First-principles data

| compound | symmetry | method | result | experiment |
|---|---|---|---|---|
| YNiAl | P-62m | HSE | lattice parameter a 6.982 Å; cell length c 3.861 Å | a = 7.039 Å (single crystal, single-crystal X-ray diffraction) |
| 2H-molybdenum(IV) selenide | - | DFT-LDA | G (polycrystalline average) 40.1 GPa; E_iso 96.2 GPa; ν_iso 0.201; C11 196 GPa; C12 45.0 GPa; C13 13.2 GPa | C11 = 191 GPa (single crystal, micro-Brillouin light scattering), C12 = 49 GPa (single crystal, micro-Brillouin light scattering) |
| thallium lead triiodide | Cmcm | BEEF-vdW | atomic volume 46 Å^3/atom | volume = 40.81 Å³/atom (diffraction) |
| wulfenite (lead molybdenum oxide) | I41/a | AM05 | atomic volume 15 Å^3/atom | volume = 14.88 Å³/atom (diffraction) |
| cassiterite (tin(IV) oxide) | - | r²SCAN+rVV10 | C33 443 GPa; C44 100 GPa; C66 210 GPa | C33 = 449.6 GPa (single crystal), C44 = 103.7 GPa (single crystal), C66 = 207 GPa (single crystal, ultrasonic pulse superposition) |
| B20 PtAl | P213 | GGA-PBEsol | E_form -1.0 eV per atom | formation enthalpy = -199.9 kJ/mol (quoted from the de Boer and Pretorius compilations) |
| C14 Laves phase NbFe2 | P63/mmc | HSEsol | spin moment at the Nb site 0.51 μ_B; spin moment at the Fe site 3.01 μ_B | - |
| BGSe | Pc | RPBE | computed E_g^dir 1.50 eV | band gap = 2.64 eV |